Calculated properties

Hg$_2$SnF$_6$ (#2) by rev-vdW-DF2 => volume per atom 16.9 Å³/atom
Sr(SCN)2 (C2/c) by DFT-r2SCAN => volume per atom 19.2 Å³/atom; vs experiment: volume 19.12 Å³/atom (diffraction)
YCd$_2$ (#191) by DFT-r2SCAN => volume per atom 24.3 Å³/atom; vs experiment: YCd2 (P-3m1): volume 24.09 Å³/atom (diffraction)
NaBCl4 (I-4) by DFT-r2SCAN => volume per atom 25.1 Å³/atom
ZnIn$_2$Te$_4$ (#82) by r²SCAN+rVV10 => volume per atom 33.4 Å³/atom
Li$_4$UO$_5$ (#87) by DFT-HSE06 => volume per atom 9.9 Å³/atom
K$_2$Cd$_2$SnSb (#187) by DFT-r2SCAN => volume per atom 35.2 Å³/atom
Ra$_3$SnS$_4$ (#36) by r²SCAN+rVV10 => volume per atom 32.3 Å³/atom
CdClF (#62) by r²SCAN+D4 => volume per atom 18.5 Å³/atom
LaNiIrAl$_5$ (#44) by DFT-r2SCAN => volume per atom 17.8 Å³/atom
K$_4$MgCr$_3$O$_{12}$ (#147) by DFT-r2SCAN => volume per atom 16.5 Å³/atom
trigonal TlSO3Cl (P-3m1) by DFT-r2SCAN => volume per atom 25.7 Å³/atom